First-principles data

* Nb5 Te2 in No. 139: vdW-DF-C09 computed band gap E$_{g}$ 0.0 eV
* WSSe in P3m1: DD-r2SCANH computed minimum direct energy gap 1.602 eV; vs measured: WSSe (alloy, P63/mmc): optical gap 1.77 eV (1 layer, micro-photoluminescence peak)
* As3 P1 Si2 Zn2 in No. 5: r2SCAN meta-GGA formation energy from the elements -0.3 eV atom⁻¹
* Hg4SnSe2Te3 in R-3m: optPBE-vdW (remark: doubtful) electronic density of states near the Fermi level (within about 0.2 eV) 0.400 states/eV per atom
* cubic spinel cobalt ferrite: GGA-PBEsol (remark: doubtful) mean atomic volume 9 Å³ per atom
* 1T-platinum disulfide, applied [11$\bar{2}$0]–[0001] shear of +2.25%: HSE06+D3 computed minimum direct energy gap 1.625 eV, energy difference ΔE with respect to the unstrained lattice 0.657 meV atom⁻¹, tangential stress 0.520 GPa
* C$_{10}$H$_{6}$Cl$_{2}$N$_{2}$S$_{2}$ in No. 2: r2SCAN+D3(BJ) (remark: doubtful) harmonic average of the effective mass of holes over crystal directions 5.935 mₑ
* F2 Ge2 O1 in No. 137: PBE0@PBE computed minimum direct energy gap 4.620 eV
* Ba2Mn3O5 in Immm: r2SCAN meta-GGA mean atomic volume 15 Å³ per atom
* As1 In1 S1 in No. 12: rev-vdW-DF2 compression modulus 21 GPa
* Cu1 Zr4 in No. 12: PET-OMAD-S (machine-learned potential) mean atomic volume 20 Å³ per atom
* Al1 Hf2 N1 in No. 160: GGA-PBEsol electronic density of states near the Fermi level (within about 0.2 eV) 0.361 states/eV per atom, mean magnitude of the group velocity on the Fermi surface 4.960 10⁵ m/s
* HgZn5S5Se in P3m1, -2.4% uniaxial strain along [0001]: GGA-PBEsol strong optical absorption onset E$_{onset}$ at 10 μm⁻¹ 3.041 eV, reflectivity at 589 nm 23.46 %, n(589 nm) 2.862, optical extinction coefficient at a wavelength of 589 nm 0.201, n(193 nm) 2.392, optical extinction coefficient at a wavelength of 193 nm 1.942
* Ba4 Ca2 Ge1 Sn1 Te8 in No. 12, applied [001]–[010] shear of +1.5%: r2SCAN meta-GGA (remark: doubtful: the result may have an error that comes from the set-up or the analysis) harmonic average of the effective mass of holes over crystal directions 0.869 mₑ
* As3 Ba2 Cu3 Sr1 in No. 155, ε_[11$\bar{2}$0] = -0.5%, uniaxial: r2SCAN meta-GGA mean atomic volume 24 Å³ per atom
* N2 Ta1 W1 in No. 187, under biaxial strain of -2.4% in the (0001) plane: PET-OMat-S (machine-learned potential) (remark: without LO-TO splitting) maximum zone-center phonon frequency (no LO-TO splitting) 450 cm^-1
* Mg3 S1 Se2 in No. 71: HSE06 hybrid DFT mean atomic volume 19 Å³ per atom
* Ag1 F6 Tc1 in No. 148: OFR2 electronic density of states near the Fermi level (within about 0.2 eV) 1.690 states/eV per atom
* InAl4As4Sb in I-4m2, +0.8% biaxial strain in the (001) plane: LAK electron band mass 0.18 mₑ
* Sc2PtCu2 in I4/mmm, -1.6% uniaxial strain along [110]: vdW-DF-C09 electronic density of states near the Fermi level (within about 0.2 eV) 0.392 states/eV per atom
* Co1 Ga2 Hg1 Sr1 in No. 123: HSE06 hybrid DFT electronic density of states near the Fermi level (within about 0.2 eV) 0.404 states/eV per atom
* C1 Ge4 Si7 in No. 6: PET-OMAD-S (machine-learned potential) (remark: without LO-TO splitting) maximum zone-center phonon frequency (no LO-TO splitting) 685 cm^-1
* Ni2Cu4Al in R3m, -2.4% biaxial strain in the (0001) plane, other dimensions held: HSE06 hybrid DFT magnetic moment per atom 0.2 μB per atom
* Hf1 N2 V2 in No. 71: PET-OMAD-S (machine-learned potential) Hill shear modulus 112.5 GPa, Hill-averaged Young's modulus 285.8 GPa, Poisson's ratio (Voigt–Reuss–Hill average) 0.270, longitudinal acoustic velocity (polycrystalline average) 6.301 km s⁻¹, transverse elastic wave velocity in the polycrystal 3.535 km s⁻¹, Debye temperature from elastic constants 520.8 K
* indium nitride in No. 136, -1.5% (001) biaxial strain, out-of-plane dimension fixed: HSE06 hybrid DFT computed minimum direct energy gap 0.961 eV, energy difference ΔE with respect to the unstrained lattice 6.728 meV atom⁻¹, avg. in-plane stress (+ = tension) -4.335 GPa; vs measured: unstrained InN (P63mc): band gap 0.69 eV
* Ge2 Hg1 Mg1 P4 in No. 82, ε_[001] = +1.2%, uniaxial: SevenNet-0+D3(BJ) (machine-learned potential) mean atomic volume 22 Å³ per atom
* Bi8 Te3 in No. 166, under biaxial strain of -1.5% in the (0001) plane: MACE-MPA-0 (machine-learned potential) energy difference ΔE with respect to the unstrained lattice 2.175 meV atom⁻¹, avg. in-plane stress (+ = tension) -0.644 GPa
* Bi4Se3Te3 in R3m, +2.4% uniaxial strain along [11-20], other dimensions held: HSE06+D3 computed band gap E$_{g}$ 0.6 eV
* Cs3TeO4F in I4/mcm: GGA-PBEsol mean atomic volume 23 Å³ per atom
* Al1 As4 Ga6 N3 in No. 44, applied [010]–[001] shear of +3.38%: HSE06 hybrid DFT computed minimum direct energy gap 0.416 eV
* B1 Ga3 In1 P5 in No. 160: MACE-MPA-0 (machine-learned potential) C44 32.55 GPa, Poisson's ratio (Voigt–Reuss–Hill average) 0.296, empirically estimated Vickers hardness 5.440 GPa, longitudinal acoustic velocity (polycrystalline average) 5.543 km s⁻¹, transverse elastic wave velocity in the polycrystal 2.985 km s⁻¹, Debye temperature from elastic constants 364.8 K
* thallium pentasulfide in No. 12: r2SCAN meta-GGA mean atomic volume 25 Å³ per atom; vs measured: Tl2S5 (P212121): volume 25.97 Å³/atom (diffraction)